DFT results

- ScAlN2 [C2/m]: PET-MAD-S 1.6 (machine-learned potential) energy of formation -1.75 eV per atom
- InGaBAl3N6 [No. 8]: PET-OMat-S (machine-learned potential) (remark: doubtful: the cells may differ in a second way, such as a distortion that only some of them made, so their differences needn't come from the stated change) energy of formation -0.82 eV per atom
- Li3La3Si4 [No. 38]: PBE energy of formation -0.23 eV per atom
- Mg2Cd2CaZnO6 [No. 8]: LDA (remark: doubtful: it includes the strain energy of another functional's geometry) energy of formation -2.03 eV per atom
- Ni3Cu3Sn2 [No. 187]: PBEsol energy of formation -0.13 eV per atom
- ordered ZnGa0.5AlIn0.5O4 [No. 12]: PBE+D3 (remark: doubtful: it includes the strain energy of another functional's geometry) energy of formation -2.16 eV per atom
- MgAl2H8 [P-3m1]: SevenNet-0+D3(BJ) (machine-learned potential) energy of formation -0.06 eV per atom [experiment: formation enthalpy = -80.33 kJ/mol (powder, Calvet microcalorimetry)]
- ordered In0.5Ga0.5Sb [No. 156]: LAK (remark: doubtful: it includes the strain energy of another functional's geometry) energy of formation -0.24 eV per atom
- ordered FeS0.5Te0.5 [No. 11], sheet, 1-layer: LDA (remark: doubtful: it includes the strain energy of another functional's geometry) energy of formation -0.31 eV per atom
- Sn2GeSi21 [Cm]: PET-OMat-S (machine-learned potential) energy of formation 0.06 eV per atom
- CdGeZn2Sn2O8 [No. 12]: r²SCAN (remark: doubtful: it includes the strain energy of another functional's geometry) energy of formation -1.51 eV per atom
- SnSi3CGe3 [Cm]: PET-OMAD-S (machine-learned potential) energy of formation 0.15 eV per atom
- ordered Si1.5Ge0.5N2O [No. 1]: LDA energy of formation -1.68 eV per atom
- LaIrNiAs2 [No. 129]: PBE energy of formation -0.83 eV per atom
- BiBr3 [No. 12], sheet, 1-layer: rev-vdW-DF2 energy of formation -0.93 eV per atom
- HfTiS2Se2 [Cm], sheet, 1 layer: r²SCAN+rVV10 energy of formation -1.49 eV per atom
- Zr4CAs4 [I4/mmm]: PET-OMAD-S (machine-learned potential) energy of formation -0.39 eV per atom
- CoNiSi4 [No. 166]: PBE (remark: doubtful: it includes the strain energy of another functional's geometry) energy of formation -0.41 eV per atom
- ZnSiBi2 [No. 160]: PET-MAD-S 1.6 (machine-learned potential) energy of formation 0.21 eV per atom
- Th2SiGeO8 [I-4m2]: revTPSS energy of formation -3.10 eV per atom
- Ta3TiSi4 [No. 69]: PBE energy of formation -0.31 eV per atom
- normal spinel Mg2SnO4 [No. 227]: MACE-MPA-0 (machine-learned potential) energy of formation -2.38 eV per atom
- ordered Hf0.5Zr0.5Si0.5Ge0.5O4 [No. 119]: MACE-MPA-0 (machine-learned potential) energy of formation -3.01 eV per atom
- TiAl3O6 [No. 146]: PBEsol energy of formation -3.02 eV per atom
- B5N2P3 [No. 44]: PET-OMat-S+D3(BJ) (machine-learned potential) energy of formation -0.44 eV per atom
- PdNiGaAs [Pmn21]: r²SCAN energy of formation -0.40 eV per atom
- PtCu4 [No. 166]: MACE-MPA-0 (machine-learned potential) energy of formation -0.05 eV per atom
- Sr6CaLa7 [No. 6]: WC energy of formation 0.08 eV per atom
- H4SnN2F2 [No. 12]: SevenNet-l3i5+D3(BJ) (machine-learned potential) energy of formation -1.06 eV per atom
- ordered In0.75Ga0.25Te0.25Se0.75 [No. 156]: PBE+D4 (remark: doubtful: it includes the strain energy of another functional's geometry) energy of formation -0.45 eV per atom
- Fe4Co2NiPd [Pmma]: PET-OMat-S (machine-learned potential) (remark: doubtful: it relaxed to a cell whose proportions differ from the given one's by over 8%) energy of formation 0.02 eV per atom
- SrCH2O3Cl [No. 12]: PBEsol energy of formation -1.76 eV per atom